Calculated properties

When Al2O3 (C2/m) is measured, the density is 3.56 g/cm³ (θ, 293 K) and a = 11.854, b = 2.904, c = 5.622 Å (neutron powder diffraction, on the paper's own axes). DFT-PBEsol gives theta-Al2O3 in C2/m a density of 3.591 g/cm³, a mean distance to the nearest neighbour of 1.792 Å, a lattice constant a of 11.81 Å, a lattice constant b of 2.921 Å, a lattice constant c of 5.636 Å and a β of the conventional cell of 104.1 °.
DFT-r2SCAN gives BeGeCTe in I2<sub>1</sub>2<sub>1</sub>2<sub>1</sub> a density of 5.449 g/cm³, a mean distance to the nearest neighbour of 2.090 Å, a lattice constant a of 4.955 Å, a lattice constant b of 5.011 Å, a lattice constant c of 10.86 Å and a mean distance from the Ge site to its 2 nearest neighbours of 2.019 Å.